First-principles data

Calculations on the W-Ag compound WAg (Pmma) with rev-vdW-DF2 yield a volume of 16.5 Å³/atom.
Calculations on hafnium(IV) nitride (Hf3N4) (I-43d) with r2SCAN yield a mean electron mass of 0.56 m_e.
Calculations on Ag4ClI3 (P3m1) (+4.5% shear strain between [1-100] and [0001]) with HSE06@PBE yield a calculated band gap of 2.02 eV.
Calculations on Se1 Te2 Zn3 (P-3m1) with MS2 yield a density of states within about 0.2 eV of the Fermi level of 0.390 states/eV per atom.
Calculations on Al2 B3 Ga1 N6 (Amm2) with PET-OMAD-S+D3(BJ) (machine-learned potential) yield a volume of 10.9 Å³/atom.
Calculations on hafnium zirconium molybdenum oxide (HfZrMo2O8) (P2/m) with PBE yield an energy of formation of -2.48 eV/atom.
Calculations on niobium vanadium nitride (NbVN2) (P3m1) (+1% equibiaxial strain in (0001)) with AM05 yield a density of states within about 0.2 eV of the Fermi level of 0.405 states/eV per atom.
Calculations on tantalum(V) oxide (Ta2O5) (Cmmm) with PBE yield a volume of 14.1 Å³/atom. Experimentally, Ta2O5 (Pmmm) has a volume of 12.73 Å³/atom (diffraction).
With PBEsol, we obtain for cadmium platinum hydride (CdPtH6) (R-3) a lattice constant a of 4.543 Å, a lattice constant c of 11.98 Å, a density of 7.292 g/cm³, a mean distance to the nearest neighbour of 1.693 Å, a shortest distance from Cd to its first shell of neighbours of 2.043 Å and a longest distance from Cd to its first shell of neighbours of 2.043 Å.
With PBEsol, we obtain for Se1 Te7 V2 W2 (P3m1) a density of states within about 0.4 eV of the Fermi level of 0.335 states/eV per atom, a spin polarisation near the Fermi level of -18.28 % and a largest spin moment on one atom of 0.810 μB.
Calculations on Ge3 Li1 Ni1 O8 (Pc) with PBE+U yield a lattice constant a of 8.205 Å, a lattice constant b of 5.074 Å, a lattice constant c of 11.30 Å and a β of the conventional cell of 130.0 °.
With PBEsol, we obtain for gamma-CuTi-type TiAg (uniaxial strain ∥ [100]: -0.75%) a calculated band gap of 0.00 eV.
Calculations on hexagonal LiO (P63/mmc) (+1.6% uniaxial strain along [11-20], other dimensions held) with PBE yield a lowest optical phonon at the zone centre (negative if imaginary) of 124.8 cm⁻¹, a mean electronic relative permittivity of 3.151 and a long-wavelength refractive index (mean over directions) of 1.775.
Calculations on GaAlN2 (R3m) with PBE yield a hole mass (harmonic mean over directions) of 0.495 m_e.
With WC, we obtain for lanthanum nickel germanide (LaNi2Ge2) (I4/mmm) a volume of 17.0 Å³/atom.
With PET-OMat-S (machine-learned potential), we obtain for ordered Ge0.25Si0.75O2 (Immm) (uniaxial strain ∥ [010]: -1.5%) a volume of 8.4 Å³/atom.
With PBEsol, we obtain for ordered Al0.5In0.5As (P4/mmm) a density of states within about 0.2 eV of the Fermi level of 0.350 states/eV per atom and a mean Fermi velocity of 9.536 10⁵ m/s.
Calculations on CuPt-ordered InGaP2 (R3m) (+1% uniaxial strain along [0001]) with PW91 yield a volume of 23.9 Å³/atom.
With r2SCAN, we obtain for thorium chromium boride (ThCr2B6) (Immm) (uniaxial strain ∥ [001]: -3%) a calculated band gap of 0.00 eV.
Calculations on the Pd-Cu-In-Bi compound PdCu3InBi (P-6m2) (pressure: 8 GPa) with r2SCAN (remark: doubtful) yield a density of states within about 0.2 eV of the Fermi level of 0.312 states/eV per atom.
Calculations on stannite copper zinc tin sulfide (uniaxial strain ∥ [001]: +0.8%) with r2SCAN yield a calculated band gap of 0.36 eV.
With MACE-MPA-0 (machine-learned potential), we obtain for BaSiO2S (P4/mmm) an elastic constant C11 of 124.5 GPa, an elastic constant C12 of 154.2 GPa, an elastic constant C13 of 56.08 GPa, an elastic constant C33 of 192.5 GPa and an elastic constant C44 of 66.89 GPa.
With GW (G0W0 from PBEsol), we obtain for scandium gallium nitride (Sc2GaN3) (I4/mmm) (uniaxial strain ∥ [001]: -3.6%) a calculated smallest direct gap of 1.476 eV.
Calculations on Fe3GaC (Pm-3m) with PBE yield a lowest optical phonon at the zone centre (negative if imaginary) of 152.4 cm⁻¹.
With PBEsol, we obtain for the Co-Cu-Al compound CoCuAl5 (Cm) (+1% equibiaxial strain in (010)) a density of states within about 0.2 eV of the Fermi level of 0.446 states/eV per atom, an energy relative to the unstrained cell of 0.903 meV/atom and a mean in-plane stress, positive in tension of 1.362 GPa.
Calculations on ordered TiSi0.5Ge0.5 (C2/m) (under biaxial strain of -3.6% in the (001) plane, other dimensions fixed) with r²SCAN+rVV10 yield a density of states within about 0.2 eV of the Fermi level of 0.449 states/eV per atom and a mean Fermi velocity of 3.747 10⁵ m/s.
Calculations on Cd4 Hg2 S5 Se1 (P3m1) (+4.5% equibiaxial strain in (11-20)) with HSEsol (remark: doubtful: it includes the strain energy of another functional's geometry) yield an energy relative to the unstrained cell of 33.75 meV/atom.
Calculations on lithium iron zinc germanide (Li8FeZnGe3) (R3c) with PBE yield a volume of 15.1 Å³/atom.
With PBE, we obtain for barium hafnium zirconium oxide (Ba2HfZrO6) (P4/mmm) (uniaxial strain ∥ [100]: +4.5%) an energy relative to the unstrained cell of 20.65 meV/atom and a uniaxial stress, positive in tension of 9.891 GPa.
Calculations on lanthanum yttrium oxide (La4Y2O9) (R3) (-1% equibiaxial strain in (0001)) with PBEsol yield a volume of 15.0 Å³/atom.
Calculations on copper monoselenide (CuSe) (P42/mmc) with r2SCAN yield a density of states within about 0.2 eV of the Fermi level of 0.361 states/eV per atom and a mean Fermi velocity of 7.198 10⁵ m/s.
With PBEsol, we obtain for KNaSb2O6 (R3) a calculated smallest direct gap of 2.689 eV.